First-principles data

| formula | space group | case | functional | result | experiment |
|---|---|---|---|---|---|
| RaAsS3 | P21/c | - | G0W0@r2SCAN | calculated excess of the least direct gap over the band gap by G0W0, before the exciton 0.01 eV | - |
| MgNi$_{2}$As | Fm-3m, #225 | - | r2SCAN | density 7.08 g/cm³; energy above competing phases 226 meV/atom; cohesive energy 3.64 eV/atom; states at Fermi level 0.50 per eV per atom | - |
| sodium ditungstate (Na$_{2}$W$_{2}$O$_{7}$) | Cmce, #64 | - | r2SCAN+rVV10 | volume 14.0 Å³ per atom | volume 14.36 Å³/atom (diffraction) |
| Li$_{2}$In | Cmcm, #63 | - | r2SCAN | volume 18.6 Å³ per atom | - |
| Ca$_{2}$NiRhH$_{5}$ | P4/mmm, #123 | - | PBEsol | volume 9.9 Å³ per atom | - |
| cubic germanium telluride | Fm-3m, #225 | - | r2SCAN with independent particles and optB86b-vdW's gap | electronic permittivity by independent particles 77.08; spread of the onset of absorption between polarisations 0.00 eV | GeTe (R3m): electronic permittivity 36 (295 K) |
| pyrite-type silicon diphosphide | - | - | r2SCAN, for the best-conducting or the mean polarisation | energy of the lowest plasmon for the best-conducting or the mean polarisation 0.64 eV | - |
| MgThO$_{3}$ | Pnma, #62 | - | r2SCAN | magnetic moment 0.00 μB per atom | - |
| lithium thiocyanate (LiSCN) | R3m, #160 | - | HSE06 | formation energy -0.30 eV per atom | - |
| Dion–Jacobson layered perovskite rubidium calcium tantalate | - | - | r2SCAN | calculated least direct gap 3.09 eV | - |
| CsCa(N$_{3}$)Cl$_{2}$ | Pnma, #62 | - | HSE06 | calculated band gap 5.96 eV | - |
| ThPt2Si2 | P4/nmm | - | r2SCAN | density 12.56 g/cm³; energy above competing phases -110 meV/atom; cohesive energy 6.52 eV/atom; states at Fermi level 0.29 per eV per atom | - |
| NaPb6Sn | P4/mmm | - | anisotropic Eliashberg theory in PBEsol | superconducting temperature by anisotropic Eliashberg theory 3.5 K | - |
| K$_{2}$PtHg | Fm-3m, #225 | - | LDA | density 7.63 g/cm³; states at Fermi level 0.05 per eV per atom | - |
| Mg$_{2}$P$_{2}$Se$_{6}$ | P2$_{1}$/c, #14 | - | HSE06 | calculated band gap 2.64 eV | - |
| Ca$_{2}$Pd$_{2}$In | C2/c, #15 | - | r2SCAN | magnetic moment 0.00 μB per atom | - |
| tetragonal barium peroxide | - | - | r2SCAN | highest vibration at Γ, without the longitudinal shift 908 cm⁻¹; strongest Raman line between 120 and 400 cm⁻¹ 187 cm⁻¹; scattering efficiency of the strongest Raman line between 120 and 400 cm⁻¹ 4.5 10⁻⁹ per cm and steradian; scattering efficiency of all the Raman lines between 120 and 400 cm⁻¹, longitudinal ones aside 4.5 10⁻⁹ per cm and steradian; share of the strongest Raman line between 120 and 400 cm⁻¹ in the spectrum's area 3 % | highest zone-centre phonon 843 cm⁻¹ (powder, Raman) |
| Pd2ZnH2 | I4/mmm | - | r2SCAN | density 9.51 g/cm³; energy above competing phases 135 meV/atom; states at Fermi level 0.23 per eV per atom | - |
| ZrBCl | P-3m1 | - | optB86b-vdW | volume 15.5 Å³ per atom | - |
| Na3BiTe4 | I-43m | - | r2SCAN+rVV10 | formation energy -0.58 eV per atom | - |
| Li$_{28}$Te$_{17}$ | I-43m, #217 | - | HSE06 | magnetic moment 0.00 μB per atom | - |
| CsAu$_{4}$ | Fmmm, #69 | - | r2SCAN | width of the clear window above the lowest plasmon 0.00 eV; width of the hyperbolic range of photon energy 1.27 eV; chroma C* 4; lightness L* 73; redness a* 3; yellowness b* 3 | - |
| MgNiPdSn | F-43m, #216 | - | isotropic Eliashberg theory in PBEsol | superconducting temperature by isotropic Eliashberg theory 0.3 K | - |
| LuScRuPt | F-43m | - | r2SCAN | formation energy -0.96 eV per atom | - |
| Bi2ThO3S2 | P4/nmm | - | r2SCAN+rVV10 | electron effective mass 0.24 electron masses | - |
| LiMgAsO4 | Pnma | - | r2SCAN+rVV10 | formation energy -2.23 eV per atom | - |
| Sc$_{2}$TlC | P6$_{3}$/mmc, #194 | - | PBEsol with the coupling to phonons | Sommerfeld coefficient γ 4.89 mJ/(mol K²) | - |
| Mg$_{2}$PtO$_{4}$ | Imma, #74 | - | HSE06 | calculated least direct gap 2.90 eV | - |
| bismuth chloride (BiCl$_{3}$) | Pnma, #62 | - | r2SCAN+rVV10 | lowest optical vibration at Γ 24 cm⁻¹; highest vibration at Γ, with the longitudinal shift 315 cm⁻¹ | - |
| MoRuSi | Pnma, #62 | - | r2SCAN | magnetic moment 0.00 μB per atom | - |
| cubic sodium antimonide | - | - | HSE06 | calculated least direct gap 1.09 eV; calculated band gap with spin-orbit coupling 0.89 eV | Na3Sb (hexagonal, Na3As type, P63/mmc): band gap 1.1 eV (n-type); Na3Sb (α, P63/mmc): band gap 1.1 eV |
| SrTh$_{2}$N$_{2}$F$_{4}$ | I4/mmm, #139 | temperature: 300 | Boltzmann equation in PBEsol | mean lattice thermal conductivity at 300 K by the Boltzmann equation in PBEsol 6.07 W/(m K) | - |